DFT results

According to GFN1-xTB (tight binding), wurtzite Si0.5Ge0.5 (space group P63mc) has a Hill-averaged shear modulus G_H of 38.15 GPa, an aggregate Young's modulus Y (VRH) of 97.99 GPa, a single-crystal elastic constant C11 of 133.3 GPa, a single-crystal elastic constant C12 of 52.17 GPa, a single-crystal elastic constant C13 of 39.83 GPa and a single-crystal elastic constant C33 of 150.6 GPa. According to MACE-MPA-0 (machine-learned potential), HfTa (space group Cmmm) (remark: doubtful: it relaxed to a cell whose proportions differ from the given one's by over 8%) has a volume of 20.0 Å³/atom. At the DFT (PBE) level, Ba2Mn2Sb3Bi (space group I4mm) (+1.5% equibiaxial strain in (001)) shows a volume of 31.8 Å³/atom. At the DFT-LDA level, LiZnN (space group P4/nmm) shows a configurational energy (F-43m ordering taken as zero) of 106.3 meV per atom. According to DFT-LDA, AgFeH4 (space group Cmmm) has a volume of 7.7 Å³/atom. According to PBE0@PBE, fluorite ZrO2 has a calculated band gap of 6.11 eV. As measured, it has a band gap of 5.8 eV (cubic fluorite, indirect). At the B3LYP level, AlTlS2 (space group P63/mmc) shows a calculated band gap of 1.03 eV. At the PBE+D3 level, a two-dimensional (2D) nanosheet of LaI2 (in-plane ε_xx = ε_yy = +0.8%) shows an electronic DOS in a window of about ±0.2 eV centered on the Fermi energy of 0.419 states/eV per atom, a strain energy of 1.294 meV per atom and an average in-plane stress σ_2D (+ tensile, − compressive) of 0.518 N/m. At the MACE-MPA-0 (machine-learned potential) level, ScBiFe2O6 (space group R3) shows a bulk modulus B_0 of 132 GPa. At the MACE-MPA-0 (machine-learned potential) level, MnCoNi6 (space group P4/mmm) (+2% uniaxial strain parallel to [001]) shows a volume of 11.3 Å³/atom. At the rSCAN level, Bi2FeAlO6 (space group C2/m) (remark: doubtful: the result may owe much to the strain of another method's geometry) shows a calculated band gap of 0.00 eV. At the DFT (PBE) level, Ca2CuSbO4 (space group P4/mmm) (at 10 GPa) shows a lattice constant a of 4.098 Å, a length of lattice vector c of 6.033 Å, a volumetric mass density of 5.401 g/cc, an average nearest-neighbour interatomic distance of 2.155 Å, a shortest Sb nearest-neighbour distance of 2.049 Å and a maximum distance from Sb to its first-shell neighbors of 2.049 Å. At the PET-OMAD-S (machine-learned potential) level, TiTaNbN3 (space group P3m1) (remark: without LO-TO splitting) shows a highest-frequency Γ mode without LO–TO splitting of 601 cm^-1. At the DFT (PBEsol) level, TiWCo4 (space group F-43m) shows a lattice constant a of 6.536 Å, a volumetric mass density of 11.12 g/cc and an average nearest-neighbour interatomic distance of 2.440 Å. According to PW91, rock-salt LaS (space group Fm-3m) has an electronic DOS in a window of about ±0.2 eV centered on the Fermi energy of 0.589 states/eV per atom and an average band velocity magnitude at E_F of 6.767 10⁵ m/s. According to r2SCAN meta-GGA, KLaTi2O6 (space group I-42m) (remark: doubtful) has a directionally averaged hole effective mass (harmonic mean) of 1.271 mₑ. According to PBE+D3, hcp Li ([11-20], [1-100] shear strain component = +5.4%) has a calculated band gap of 0.00 eV. In experiments on unstrained Li (phase not stated), the band gap is 0 eV (a metal, no gap). At the DFT (PBE) level, chalcopyrite CuGaSe2 (+0.5% equibiaxial strain in (001)) shows a volume of 22.7 Å³/atom. In the lab, unstrained CuGaSe2 (I-42d) shows a volume of 21.76 Å³/atom (293 K, diffraction). According to DFT (PBEsol), MgSc2GeO6 (space group P21/c) has a static ε_r of 21.7. According to MACE-MPA-0+D3(BJ) (machine-learned potential), RbKCu2O4 (space group Amm2) (-1.6% biaxial strain in the (001) plane) (remark: doubtful: it relaxed to a cell whose proportions differ from the given one's by over 8%) has a volume of 17.7 Å³/atom. At the SCAN level, LaY (space group P-6m2) (+2.4% equibiaxial strain in (0001)) shows an electronic DOS in a window of about ±0.2 eV centered on the Fermi energy of 1.880 states/eV per atom, an average band velocity magnitude at E_F of 2.792 10⁵ m/s and an avg. in-plane stress (+ = tension) of 1.304 GPa. At the PET-MAD-S 1.6 (machine-learned potential) level, SnSiGe2 (space group R3m) (-1% biaxial strain in the (0001) plane) shows a volume of 24.7 Å³/atom. According to PET-MAD-S 1.6 (machine-learned potential), SrCd2As2 (space group P-3m1) (+1.2% equibiaxial strain in (0001)) has a volume of 26.2 Å³/atom. At the PET-OMat-S (machine-learned potential) level, Mn6PtAl2 (space group P-62m) shows a bulk modulus B_0 of 51 GPa. According to r2SCAN+D3(BJ), Ga4As3P (space group Cm) (-2% biaxial strain in the (001) plane) has a calculated E_g (direct) of 1.197 eV. When Ga4As3P (alloy, F-43m) is measured, the band gap is 1.72 eV (film, photoluminescence). According to HSE06@PBE, Hf2Si3C5 (space group P3m1) has a calculated E_g (direct) of 2.110 eV. According to SevenNet-0 (machine-learned potential), SnCd2SeTe2 (space group Imm2) has a lowest zone-centre optic mode frequency (negative when imaginary) of 14.69 cm^-1. According to DFT (PBEsol), Nb2W3 (space group Fmmm) (-3% biaxial strain in the (001) plane) has a lattice constant a of 3.094 Å, a b-axis lattice constant of 4.367 Å, a length of lattice vector c of 23.37 Å, a volumetric mass density of 15.51 g/cc, an average nearest-neighbour interatomic distance of 2.676 Å and a shortest W nearest-neighbour distance of 2.676 Å. At the r2SCAN meta-GGA level, PtNi2GaAl2 (space group Cmmm) shows a calculated band gap of 0.00 eV. At the PBE0 level, Sr3Bi2O8 (space group R-3m) (constrained to the Sr3V2O8 lattice) shows a calculated band gap of 3.46 eV. According to DFT (PBE), Ni6MgAlC2 (space group P4/mmm) (pressure: 5 GPa) has a volumetric change of -2.489 %. According to vdW-DF-cx, Na2Hg2CTe (space group P-6m2) (remark: doubtful: it relaxed to a cell whose proportions differ from the given one's by over 8%) has a volume of 21.9 Å³/atom.